At the DFT-LDA level, TaNbC2 (R-3m) shows a heat of formation of -0.66 eV/atom.
According to r2SCAN meta-GGA, a Zn2BeS2Te(010) slab (Imm2) (7.8 Å thin film) has an electron affinity χ of 3.12 eV.
Experimentally, MoTe2 (P63/mmc) has a smallest direct gap of 1.06 eV (roughly, as the A exciton's energy, at an unstated temperature, by spectroscopic ellipsometry, on exfoliated multilayer flakes). According to PBE0@PBE, 3R-molybdenum(IV) telluride (R3m) has a calculated minimum direct band gap of 2.166 eV.
At the DFT (PBEsol) level, PbAu8Ge3 (P-4m2) shows an average volume per atom of 19.6 A^3/atom.
At the DFT (PBE) level, Zn2Cd2S3Se (Pmm2) shows an average volume per atom of 23.8 A^3/atom.
According to DFT-LDA, a Cu substitutional on Hg (Cu_Hg) in ZnHgCd2Se4 (P1) (1 of 4 replaced) (remark: doubtful) has a cell spin magnetic moment of 0.001 μB and a largest on-site spin moment of 0.000 μB.
At the PET-OMat-S (machine-learned potential) level, Cd3MgS4 (Pm-3m) shows an ω_max(Γ) of the simulation cell of 258.5 cm⁻¹ and an energy relative to the composition-weighted average of CdS and MgS in their Fm-3m forms of 18.35 meV per atom.
According to PET-OMAD-S (machine-learned potential), the (10-11) face of GeSb2Te4 (GST-124) (R-3m) (7.3 Å thin film) has a surface energy per unit area of 0.28 J/m^2.
At the WC level, HgMg3Ge2Se8 (C2) (remark: doubtful: it includes the strain energy of another functional's geometry) shows an energy relative to the composition-weighted average of Hg2GeSe4 and Mg2GeSe4 in their I-4 forms of -0.848 meV per atom.
At the BLYP level, a PtMnSb(110) slab (F-43m) (4.4 Å thin film) (remark: doubtful: it includes the strain energy of another functional's geometry) shows a surface energy per unit area of 0.62 J/m^2.
According to DFT-LDA, HfTeO5 (Pnma) has a calculated VBM–CBM gap of 1.43 eV.
At the DFT (PBEsol) level, the neutral C interstitial (C_i) in Ta2BP (R-3m) (28-site supercell) shows a near-Fermi-level density of states (DOS, window half-width ≈ 0.4 eV) of 0.350 states/eV per atom.